DFT results

1. orthorhombic Ga3AsSb2 in No. 44: PBE+D3 volume 27 A^3/atom
2. CuGaO2 in Cmc21, +0.75% biaxial strain in the (001) plane: rev-vdW-DF2 volume 12 A^3/atom [expt.: unstrained CuGaO2 (R-3m): volume 11.32 Å³/atom (diffraction)]